formula & symmetry & case & functional & remark & calculated bandgap energy [eV] & experiment \\
\hline
YScSi₂O₇ & C2, monoclinic & - & GW (G0W0 from PBE) & - & 7.6 & - \\
Na₂TaNO₆ & R32, rhombohedral & - & HSE06@PBE & - & 3.2 & - \\
HfTiSi₂O₈ & Immm, orthorhombic & - & PBEsol & - & 1.4 & - \\
1T-tin(IV) selenide & - & +0.5% [112̄0] uniaxial strain & HSE06@PBE & - & 0.9 & unstrained SnSe2 (P-3m1): band gap = 1.05 eV (approximate value) \\
rutile-type zinc difluoride & - & - & HSE06 & - & 5.9 & band gap = 7.0 eV \\
rock-salt thallous chloride & - & - & MS2 & - & 2.4 & TlCl (Pm-3m): band gap = 3.22 eV (indirect) \\
InGaCl2Br2 & C2/m & -2% biaxial strain in the (100) plane & GLLB-SC & - & 2.8 & - \\
Ta₂O₅ (tantalum(V) oxide) & Pmmn, orthorhombic & under biaxial strain of -0.5% in the (100) plane & PBE & - & 2.4 & unstrained Ta2O5 (phase not stated): band gap = 3.9 eV \\
wurtzite cuprous chloride & - & +0.8% [11̄00] uniaxial strain & GFN1-xTB (tight binding) & - & 1.8 & unstrained CuCl (γ, F-43m): band gap = 3.39 eV \\
ordered WSe₀.₅Te₁.₅ & P3m1, trigonal & - & rev-vdW-DF2 & - & 0.7 & - \\
BiTaTe₂Se₂ & - & freestanding sheet & PBEsol & - & 0.0 & - \\
Pd₃P₂S₈ (palladium thiophosphate) & P3̄m1, trigonal & +1.5% [11̄00] uniaxial strain & GLLB-SC & - & 2.5 & unstrained Pd3P2S8 (P-3m1): band gap = 2.2 eV \\
SbNbO₄ & Pnna, orthorhombic & - & LDA & - & 2.4 & SbNbO4 (Pna21): band gap = 3.1 eV (powder, diffuse reflectance) \\
Cs₅NaSe₃ & P6̄2m, hexagonal & at the lattice parameters of Rb₅NaSe₃ & HSE06@PBE & - & 2.2 & - \\
BiCu₃S₃ & R3̄, rhombohedral & under biaxial strain of -0.8% in the (0001) plane & PBEsol & - & 0.7 & unstrained BiCu3S3 (P212121): optical gap = 1.4 eV (direct forbidden Tauc fit, optical absorption) \\
In₂Al₂PAs₃ & Pmm2, orthorhombic & - & PBE & - & 0.6 & - \\
SnGeTe2 & C2/m & R-3m order & LDA & doubtful: the gap is so narrow that the bands may be crossed or inverted & 0.1 & - \\
LaTaO4 & Cmc21 & +1.5% shear strain between [100] and [010] & PBEsol & - & 3.3 & - \\
La₂YScO₆ & Pm, monoclinic & - & B3LYP & - & 5.2 & - \\
rutile titania & - & under biaxial strain of +1.5% in the (100) plane & PBE0 & - & 4.1 & unstrained TiO2 (P42/mnm): band gap = 2.92 eV (polycrystal, 93% dense, diffuse reflectance) \\
SnGeBi₄Te₈ & - & freestanding sheet, uniaxially strained in-plane by +2%, normal to a shortest lattice vector & SCAN & doubtful: the k-points may have missed a band edge, or a crossing of bands & 0.3 & - \\
Ga3Al2N5 & I-4m2 & +1.5% uniaxial strain along [001], other dimensions held & WC & - & 2.2 & Al0.4Ga0.6N (alloy, wurtzite, P63mc): band gap = 4.22 eV (film, 295 K, optical transmission) \\
HfZrS2Se2 & - & sheet, +2% biaxial strain in its plane & HSE03 & - & 1.4 & - \\
Ca2NH & P-3m1 & -3% uniaxial strain along [0001] & PBE0 & - & 3.1 & - \\